Calculated properties

When unstrained CdTe (F-43m) is measured, the band gap is 1.5 eV (bulk). B3LYP gives zinc-blende CdTe (under uniaxial strain of +0.5% in the [111] direction) a calculated VBM–CBM gap of 1.88 eV.

PET-OMat-S+D3(BJ) (machine-learned potential) predicts that trigonal Ag1 Au1 Br2 in #156 has a lowest zone-center optical phonon frequency (negative if imaginary) of -65.40 cm^-1.

PET-MAD-S 1.6 (machine-learned potential) gives orthorhombic Hf1 Mo2 W2 Zr1 in #44 (biaxially strained by +1.5% in the (001) plane) an energy difference ΔE with respect to the unstrained lattice of 6.461 meV per atom and an avg. in-plane stress (+ = tension) of 3.740 GPa.

Experimentally, HgS (F-43m) has a volume of 25.05 Å³/atom (diffraction). PBEsol predicts that β-HgS in F-43m has a cell volume per atom of 25.5 Å³ per atom.